Calculated properties

formula	space group	case	method	remark	result	experiment
hexagonal close-packed Pt	-	-	DFT-PBE	-	cell volume per atom 15.7 Å3/atom	Pt (Fm-3m): volume 15.09 Å³/atom (diffraction)
C5Si7	Cm	-	DFT-PBEsol	-	formation energy from the elements 0.44 eV/atom	-
chromium manganese antimonide Cr2MnSb3	P-3m1	-	SevenNet-0 (machine-learned potential)	-	polycrystalline shear modulus in the Voigt-Reuss-Hill approximation 34.22 GPa; VRH-averaged elastic modulus E 89.20 GPa; elastic stiffness coefficient c11 112.5 GPa; elastic stiffness coefficient c12 65.20 GPa; elastic stiffness coefficient c13 57.59 GPa; elastic stiffness coefficient c33 98.09 GPa	-
lead zirconium hafnium oxide Pb2ZrHfO6	Pmm2	-	DFT-PBEsol	doubtful	hole effective mass mh* harmonically averaged over directions 0.560 m_e	-
GaAlSbBi	P3m1	under biaxial strain of -1.5% in the (0001) plane	PET-OMat-S (machine-learned potential)	-	cell volume per atom 31.2 Å3/atom	-
titanium rhenium telluride TiReTe4	P-6m2	at a pressure of 2 GPa	rev-vdW-DF2	-	net spin moment 0.02 μ_B/atom	-
yttrium hafnium carbide YHfC4	Pmmm	under biaxial strain of +1% in the (001) plane	DFT-PBEsol	-	lattice parameter a 2.761 angstrom; lattice constant b 3.651 angstrom; c-axis length 6.103 angstrom; D_calc 8.515 g/cm³; mean nearest-neighbour distance 1.892 angstrom; smallest first-neighbour distance of yttrium 2.743 angstrom	-
ruthenium cobalt nickel silicide RuCo2Ni2Si10	R3m	-	PET-OMat-S (machine-learned potential)	-	elastic stiffness coefficient c44 49.11 GPa; Voigt-Reuss-Hill Poisson ratio ν_VRH 0.361; longitudinal sound speed in the polycrystalline material 6.445 km/s; speed of sound (shear waves, polycrystal) 3.003 km/s; Debye temperature from elastic constants 423.1 K	-
hafnium tantalum boride HfTaB2	P4/mmm	at the lattice parameters of HfTaC2	DFT-PBEsol	-	DOS within ~0.2 eV of EF 0.281 states/eV per atom; average band velocity magnitude at EF 8.343 10⁵ m/s	-
Al2CaS4	Fd-3m	-	DFT-PBEsol	-	effective mass of electrons 0.49 m_e	-
fluorite-type CoSi2	-	-	DFT-r2SCAN	-	lowest Γ-point phonon frequency excluding acoustic modes (imaginary reported as negative) 340.1 cm⁻¹	-
indium gallium oxide InGaO3	P63/mmc	under biaxial strain of -0.8% in the (0001) plane	PET-MAD-S 1.6 (machine-learned potential)	-	strain energy Es 1.522 meV/atom; ⟨σ∥⟩ (tension positive) -2.699 GPa	-